Computed values

formula & symmetry & system & method & remark & result & lab value \\
\hline
SnCs2Br6 & Fm-3m & at the lattice parameters of Cs2SnI6 & DFT (PBEsol) & - & G_Hill 1.00 GPa; Hill Young's modulus E_H 2.58 GPa; C11 5.13 GPa; C12 0.47 GPa; C44 0.52 GPa & - \\
PbH2GeO4 & I-42d & - & DFT (r2SCAN) & - & hole effective mass (harmonic mean over directions) 1.922 mₑ & - \\
Ti2CN & Pmm2 & uniaxial strain ∥ [010]: +1.6%, transverse dimensions constant & DFT (r2SCAN) & - & average distance from each atom to its closest neighbor 2.179 Å; minimum distance from C to its nearest neighbors 2.175 Å; distance from carbon to the furthest atom in its first coordination sphere 2.198 Å & - \\
In2GaN3 & Cm & - & DFT (r2SCAN) & doubtful: it includes the strain energy of another functional's geometry & energy relative to the Imm2 ordering 16.42 meV atom⁻¹ & - \\
PtSi & F-43m & - & MACE-MPA-0 (machine-learned potential) & - & average volume per atom 19.7 Å³ per atom & PtSi (Pnma): volume = 14.79 Å³/atom (diffraction) \\
InScO3 & P63/mmc & at the lattice parameters of ScGaO3 & DFT (r2SCAN) & - & computed lowest direct bandgap 3.732 eV & - \\
Co & Fm-3m & +2.4% (001) biaxial strain & EAM (force field) & - & average volume per atom 11.5 Å³ per atom & unstrained Co (Fm-3m): volume = 11.17 Å³/atom (diffraction) \\
Al2Co & P-3m1 & at p = 8 GPa & DFT (PBE) & - & electronic DOS in a window of about ±0.2 eV centered on the Fermi energy 0.593 states/eV per atom; DOS spin polarization near E_F 0.24 %; maximum local spin moment 0.407 Bohr magnetons & - \\